| Formula | Symmetry | Case | lab value | Method | Remark | Volume [Å³/atom] |
|---|---|---|---|---|---|---|
| monoclinic Sc2Ti2O7 | No. 12 | - | - | rigid-ion Morse (force field) | - | 13 |
| tetragonal Hf2CO | No. 129 | - | - | SevenNet-0 (machine-learned potential) | - | 12 |
| monoclinic Ge4Sn2S4TeSe | No. 8 | - | - | r2SCAN | doubtful: it relaxed to a cell whose proportions differ from the given one's by over 8% | 25 |
| rhombohedral TaW4 | No. 166 | (11-20) biaxial strain, ε = +2% | - | PET-OMAD-S (machine-learned potential) | - | 16 |
| trigonal Ti3S2Se4 | No. 156 | - | - | LDA | - | 19 |
| trigonal W5TaN6 | No. 156 | - | - | r2SCAN | - | 12 |
| ScYN2 | Cmmm | - | - | PET-OMAD-S (machine-learned potential) | - | 13 |
| cubic BaCd2 | No. 227 | - | - | MS-PBEl | - | 31 |
| MnPdNi2 | P4/mmm | - | - | HSE06 | doubtful: it relaxed to a cell whose proportions differ from the given one's by over 8% | 13 |
| monoclinic Ba4AsSe2I | No. 10 | - | - | rev-vdW-DF2 | - | 39 |
| tetragonal NaCuAsO4 | No. 82 | - | NaCuAsO4 (P21/c): volume = 12.06 Å³/atom (293 K, diffraction) | HSE06 | - | 14 |
| 1T-hafnium(IV) sulfide | - | (0001) biaxial strain, ε = +0.75% | - | rev-vdW-DF2 | - | 22 |